rSCAN run on ZrNbSi2 (space group Pm) (remark: doubtful: it includes the strain energy of another functional's geometry) finished: ΔHf = -0.78 eV/atom
PBE run on Y2ScInN4 (space group I4/mmm), -1% biaxial strain in the (110) plane finished: frequency of the lowest Γ-point optical mode (negative values denote imaginary frequencies) = 103.0 1/cm
PET-MAD-S 1.6 (machine-learned potential) run on W2BSi (space group P-6m2) finished: frequency of the lowest Γ-point optical mode (negative values denote imaginary frequencies) = 156.6 1/cm
PBEsol run on ordered Ge0.25Si0.75O2 (space group P-4), +2% uniaxial strain along [100] finished: CBM effective mass = 0.60 m_0
PBE run on MgZrBi2 (space group R-3m) finished: theoretical energy gap = 0.00 eV
PBE+SOC run on tungsten diselenide, ultrathin sheet finished: electron affinity = 3.52 eV
LDA run on wurtzite InN (space group P63mc) finished: average volume per atom = 14.9 Å3/atom [experiment: volume 15.39 Å³/atom (diffraction)]
SCAN run on Sn2Pb3Si3 (space group R3m) finished: density of electronic states g(E) within roughly 0.2 eV on either side of the Fermi level = 0.106 states/eV per atom
PBEsol run on CaMgW2S8 (space group I-4) finished: calculated density = 4.271 g/cm³, mean nearest-neighbor separation = 2.294 Å, lattice constant a = 5.954 Å, c = 15.11 Å, average first-shell bond length around the S site = 2.201 Å
r2SCAN+D4 run on Mg3SeTe2 (space group P3m1), +0.5% biaxial strain in the (0001) plane finished: theoretical energy gap = 2.55 eV
PBE run on Sc4AlGaN6 (space group C2), on the lattice of Sc4AlInN6 (remark: doubtful) finished: CBM effective mass = 0.38 m_0
PBEsol run on cubic SrVO3 (space group Pm-3m), -1.2% biaxial strain in the (110) plane finished: density of electronic states g(E) within roughly 0.2 eV on either side of the Fermi level = 0.304 states/eV per atom, maximum atom-resolved spin moment = 0.000 μ_B, strain energy Es = 4.366 meV per atom, average in-plane normal stress (+ tensile, − compressive) = -5.071 GPa